{"compound": "trigonal Mg6Au2Pd", "space_group": "#164", "method": "GGA-PBEsol", "atomic volume [Å^3/atom]": 18.0}
{"compound": "Cu3Ag", "space_group": "I4/mmm", "system": "on the lattice of Pd3Ag", "method": "r²SCAN", "D(E) averaged from about 0.2 eV below to about 0.2 eV above EF [states/eV per atom]": 0.305, "avg. Fermi velocity vF [10⁵ m/s]": 11.14, "Drude ħω_p (rms average over x, y and z) [eV]": 8.396, "intraband plasma frequency ωp (E ∥ ab) [eV]": 8.327, "direction-averaged ρλ [10⁻¹⁶ Ω m²]": 8.238, "product of resistivity and electron mean free path in the ab plane [10⁻¹⁶ Ω m²]": 8.344}
{"compound": "tetragonal Ba2SeS", "space_group": "#123", "method": "GGA-PBEsol", "atomic volume [Å^3/atom]": 33.5}
{"compound": "tetragonal BaPdSnSi2", "space_group": "#107", "system": "+4.5% [001]/[110] shear strain", "method": "GGA-PBEsol", "D(E) averaged from about 0.2 eV below to about 0.2 eV above EF [states/eV per atom]": 0.351, "strain energy [meV per atom]": 6.588, "shearing stress (τ) [GPa]": 2.141}
{"compound": "tetragonal Nb2TiAu2", "space_group": "#139", "method": "optB88-vdW", "D(E) averaged from about 0.2 eV below to about 0.2 eV above EF [states/eV per atom]": 0.957}
{"compound": "monoclinic Na2YSbO4", "space_group": "#10", "method": "GGA-PBEsol", "E_f [eV per atom]": -2.07}
{"compound": "Mg2SiO4", "space_group": "P-3m1", "system": "+1.5% biaxial strain in the (0001) plane, other dimensions held", "expt.": "unstrained Mg2SiO4 (forsterite, Pnma): band gap = 8.8 eV (298 K, approximate value)", "method": "HSE", "computed Eg (direct) [eV]": 6.474}
{"compound": "tetragonal LaCu5F8", "space_group": "#119", "method": "r²SCAN", "remark": "without LO-TO splitting", "highest phonon wavenumber at q = 0 (without LO–TO splitting) [cm^-1]": 528}
{"compound": "orthorhombic HfPb2GeO8", "space_group": "#71", "system": "at the lattice parameters of HfSn2GeO8", "method": "HSE", "computed band gap Eg [eV]": 2.54}
{"compound": "monoclinic Li2SrBr4", "space_group": "#12", "method": "GGA-PBEsol", "Debye temperature derived from elastic moduli [K]": 130.8}
{"compound": "monoclinic SrO2", "space_group": "#15", "expt.": "SrO2 (tetragonal, I4/mmm): formation enthalpy = -637 kJ/mol, or -2.2 eV/atom", "method": "DFT-LDA", "E_f [eV per atom]": -2.30}
{"compound": "cubic VTaNbIr", "space_group": "#216", "system": "at the lattice parameters of TiTaNbIr", "method": "r²SCAN", "softest optical mode frequency at q = 0 (negative if unstable) [cm^-1]": 137.1}
{"compound": "monoclinic Mg2Zn2S3Se", "space_group": "#6", "system": "+1.6% [010] uniaxial strain", "method": "PBEsol+D3(BJ)", "atomic volume [Å^3/atom]": 21.2}
{"compound": "orthorhombic CuCrO2", "space_group": "#63", "system": "+3% [100] uniaxial strain", "expt.": "unstrained CuCrO2 (R-3m): volume = 10.91 Å³/atom (diffraction)", "method": "PET-OMat-S (machine-learned potential)", "atomic volume [Å^3/atom]": 11.7}
{"compound": "SnPtS2Se2", "space_group": "C2/m", "system": "+1.6% uniaxial strain along [001]", "method": "HSE06+D3(BJ)", "computed Eg (direct) [eV]": 1.651, "strain energy [meV per atom]": 2.230, "longitudinal stress in uniaxial tension (+) or compression (−) [GPa]": 2.087}
{"compound": "Rb2SeF4Br2", "space_group": "I4/mmm", "method": "SevenNet-l3i5 (machine-learned potential)", "Voigt–Reuss–Hill shear modulus [GPa]": 3.07, "isotropic Young's modulus in the Voigt–Reuss–Hill (VRH) scheme [GPa]": 8.60, "elastic stiffness constant C11 [GPa]": 24.06, "elastic stiffness constant C12 [GPa]": 8.64, "elastic stiffness constant C13 [GPa]": 11.80, "elastic stiffness constant C33 [GPa]": 15.45}
{"compound": "hexagonal TiAg5", "space_group": "#189", "method": "r²SCAN", "D(E) averaged from about 0.2 eV below to about 0.2 eV above EF [states/eV per atom]": 0.761, "Drude ħω_p (rms average over x, y and z) [eV]": 4.182, "intraband plasma frequency ωp (E ∥ ab) [eV]": 4.364, "ħω_p,c [eV]": 3.791, "direction-averaged ρλ [10⁻¹⁶ Ω m²]": 11.32, "product of resistivity and electron mean free path in the ab plane [10⁻¹⁶ Ω m²]": 11.16}
{"compound": "orthorhombic CrRh2", "space_group": "#71", "method": "r²SCAN", "remark": "not the ground state; doubtful", "crystal density [g/cm^3]": 10.98, "average nearest-neighbor distance [Å]": 2.600, "cell length a [Å]": 2.642, "b-axis lattice constant [Å]": 3.654, "cell parameter along the c axis [Å]": 8.078, "mean distance between the chromium site and the 12 closest atoms [Å]": 2.632}
{"compound": "monoclinic SrPb5Te6", "space_group": "#12", "method": "r²SCAN", "E_f [eV per atom]": -0.76}
{"compound": "cubic W3Co", "space_group": "#223", "method": "MACE-MPA-0 (machine-learned potential)", "E_f [eV per atom]": 0.10}
{"compound": "trigonal TaPd2P2", "space_group": "#164", "system": "at the lattice parameters of ZrPd2P2", "method": "r²SCAN", "(ρλ)_c [10⁻¹⁶ Ω m²]": 11.36}
{"compound": "orthorhombic Ta5Mo", "space_group": "#65", "method": "GGA-PBEsol", "D(E) averaged from about 0.4 eV below to about 0.4 eV above EF [states/eV per atom]": 1.134, "Voigt–Reuss–Hill shear modulus [GPa]": 64.34, "isotropic Young's modulus in the Voigt–Reuss–Hill (VRH) scheme [GPa]": 175.7, "max. Γ phonon freq. (computed cell) [cm^-1]": 197.4, "Voigt-Reuss-Hill Poisson ratio ν_VRH": 0.365, "longitudinal sound speed in the polycrystalline material [km s⁻¹]": 4.340}
{"compound": "CsLaS2", "space_group": "R3m", "method": "GGA-PBEsol", "atomic volume [Å^3/atom]": 31.6}
{"compound": "rhombohedral BiInSb2Te6", "space_group": "#160", "method": "r2SCAN+D4", "remark": "doubtful: it includes the strain energy of another functional's geometry", "E_f [eV per atom]": -0.23}
{"compound": "monoclinic CsKAg2ZrS4", "space_group": "#3", "method": "r²SCAN", "computed Eg (direct) [eV]": 2.811}
{"compound": "RbK2Br3", "space_group": "P-3m1", "system": "on the lattice of RbK2I3", "method": "HSE", "average nearest-neighbor distance [Å]": 3.610, "mean distance between the bromine site and the 6 closest atoms [Å]": 3.624}
{"compound": "orthorhombic Zr4Ag4Al3Ga", "space_group": "#44", "method": "SevenNet-l3i5 (machine-learned potential)", "Debye temperature derived from elastic moduli [K]": 310.4}
{"compound": "Zn2GeSiP4", "space_group": "I-4", "method": "r2SCAN+D3(BJ)-ATM", "directionally averaged hole effective mass (harmonic mean) [m_e]": 0.295}
{"compound": "tetragonal SrTa2Si2C", "space_group": "#123", "system": "at the lattice parameters of SrMo2Si2C", "method": "GGA-PBEsol", "electrical resistivity at 300 K [μΩ·cm]": 46.4}
{"compound": "orthorhombic Sr3In4", "space_group": "#71", "method": "vdW-DF3-opt2", "remark": "doubtful: it relaxed to a cell whose proportions differ from the given one's by over 8%", "E_f [eV per atom]": -0.48}
{"compound": "orthorhombic CdSi", "space_group": "#63", "method": "LAK", "D(E) averaged from about 0.4 eV below to about 0.4 eV above EF [states/eV per atom]": 0.275}
{"compound": "V3CrMo", "space_group": "Cmcm", "method": "r²SCAN", "atomic volume [Å^3/atom]": 13.2}